Simulation summary

In the lab, unstrained SiC (R3m) shows a volume of 10.33 Å³/atom (diffraction). SiC (P3m1, No. 156) (+1.5% biaxial strain in the (10-10) plane) was studied in GFN1-xTB (tight binding), where its volume per atom equals 12 A^3/atom.